Computed values

rhombohedral TaSi4C5 (R3m, No. 160) by GGA-PBE => theoretical energy band gap 0.00 eV
tetragonal intermetallic Mn3Co (P4/mmm, No. 123) by PET-OMat-S (machine-learned potential) => volume per atom 11.9 Å^3/atom
orthorhombic InGaAs2 (indium gallium arsenide) (Pmn21, No. 31) by GGA-PBEsol => volume per atom 25.9 Å^3/atom
tetragonal In3GaTe4 (indium gallium telluride) (I422, No. 97), -1.5% (110) biaxial strain by HSEsol => theoretical energy band gap 0.40 eV
orthorhombic In4PAs3 (Cmm2, No. 35), (100) plane strained biaxially by +3.6%, remaining dimensions unchanged by GGA-PBE => theoretical energy band gap 0.00 eV
FeSbSe4, two-dimensional (2D) nanosheet by vdW-DF (remark: not the ground state) => vacuum work function 5.07 eV
YbGePI (R3m) by rev-vdW-DF2 (remark: 4f levels left out) => theoretical energy band gap 0.89 eV
rhombohedral sodium yttrium fluoride (R-3m, No. 166), keeping the NaInF4 lattice by WC => theoretical energy band gap 7.31 eV
tetragonal Sc4InN5 (scandium indium nitride) (I4/m, No. 87), -1% (001) biaxial strain by HSE => theoretical energy band gap 1.97 eV
monoclinic MnMoGe2 (manganese molybdenum germanide) (P21, No. 4), +1% (001) biaxial strain by GGA-PBE => magnetization M 0.64 μB/atom
HfTiMo2 (P2/m), at 4.5 GPa by GGA-PBE => N(E) within ~0.2 eV of EF 1.084 states/eV per atom
cubic BST50 (Fm-3m, No. 225), -4.5% (001) biaxial strain by GGA-PBE => volumetric mass density 5.788 g/cm3, average nearest-neighbour interatomic distance 2.093 angstrom, minimum first-shell coordination distance d_min of Sr 2.691 angstrom, longest Sr–neighbour distance in the first coordination sphere 2.807 angstrom, relative change in the (001) interplanar spacing 3.589 %
cubic intermetallic Ag2NiSn (Fm-3m, No. 225) by GGA-PBE => volume per atom 17.3 Å^3/atom
tetragonal LaFeSi (lanthanum iron silicide) (P4/nmm, No. 129), uniaxial strain ε = -1.5% along [001] by SevenNet-0 (machine-learned potential) => volume per atom 19.9 Å^3/atom
ScTeCl, two-dimensional (2D) nanosheet, keeping the GaTeCl lattice by GGA-PBE => average nearest-neighbour interatomic distance 2.451 angstrom, z_max − z_min of the atomic positions 6.464 angstrom, mean distance between the Sc site and its first-shell neighbors 2.271 angstrom
hexagonal intermetallic WMoCo6 (P-6m2, No. 187), pressure: 10 GPa by GGA-PBE => theoretical energy band gap 0.00 eV
rhombohedral LaRuFe2O6 (lanthanum ruthenium iron oxide) (R3, No. 146) by WC (remark: doubtful: it includes the strain energy of another functional's geometry) => enthalpy of formation -1.69 eV atom⁻¹
orthorhombic iron diantimonide (Pnnm, No. 58) by GGA-PBE => N(E) within ~0.2 eV of EF 0.807 states/eV per atom, DOS spin polarization near EF -65.28 %, maximum local spin moment 1.049 μB
antifluorite rubidium selenide, +1.6% (110) biaxial strain by r2SCAN+D3(BJ)-ATM (remark: without LO-TO splitting) => maximum zone-center phonon frequency (no LO-TO splitting) 104 cm⁻¹
ZnGeP2 (R3m) by GGA-PBE => N(E) within ~0.2 eV of EF 0.128 states/eV per atom
trigonal TiSiC2 (P3m1, No. 156) by LDA => enthalpy of formation -0.09 eV atom⁻¹
monoclinic PbGe3Se4 (Pm, No. 6), -1.5% (001) biaxial strain by rev-vdW-DF2 => theoretical energy band gap 0.35 eV
monoclinic Sn4S5Se3 (Cm, No. 8), pressure: 4 GPa by HSE => theoretical Eg (direct) 1.204 eV [lab value: SnS1.25Se0.75 (alloy, P-3m1) at ambient pressure: optical gap = 1.71 eV (300 K, piezoreflectance)]
rhombohedral Na2HfMoO6 (sodium hafnium molybdenum oxide) (R3, No. 146) by GGA-PBE => volume per atom 12.3 Å^3/atom